DFT results

According to PBE, tetragonal dimanganese antimonide [P4/nmm] has a magnetic moment per atom of 0.00 Bohr magnetons per atom. In experiments on it, the saturation moment per atom is 0.624 μB.

According to PBE+U, Sr3Fe2O5 [Immm] has a magnetic moment per atom of 0.00 Bohr magnetons per atom.

According to r2SCAN, Mn4InO8 [P63mc] has a magnetic moment per atom of 1.15 Bohr magnetons per atom.

According to PBEsol, KRuO4 [I41/a] (+1.5% biaxial strain in the (110) plane) has a magnetic moment per atom of 0.17 Bohr magnetons per atom.

At the PBE+D3(BJ) level, ReSSe [P3m1] (on the lattice of WSSe) shows a magnetic moment per atom of 0.02 Bohr magnetons per atom.

According to PBEsol, Sr2VReS6 [Fm-3m] has a magnetic moment per atom of 0.01 Bohr magnetons per atom.

At the PBE level, CuMnSb [I-4m2] ((110) in-plane biaxial strain of +2.25%) shows a magnetic moment per atom of 0.00 Bohr magnetons per atom.

According to PBE, ZnFeNiO4 [Imma] (+1% biaxial strain in the (100) plane) has a magnetic moment per atom of 0.00 Bohr magnetons per atom.

According to AM05, MnNbSi2 [P21] has a magnetic moment per atom of 0.21 Bohr magnetons per atom.

At the PBE level, YCr4As2 [Pnnm] shows a magnetic moment per atom of 0.00 Bohr magnetons per atom.

According to PBE, TaCrN2 [P-6] has a magnetic moment per atom of 0.29 Bohr magnetons per atom.

According to PBEsol, Cr3S4-type triiron tetraselenide (ferromagnetic (010) sheets with alternating magnetization) has a magnetic moment per atom of 0.00 Bohr magnetons per atom. As measured, Fe3Se4 (C2/m) has a saturation moment per atom of 0.09857 μB (experimental value quoted from Adachi 1961).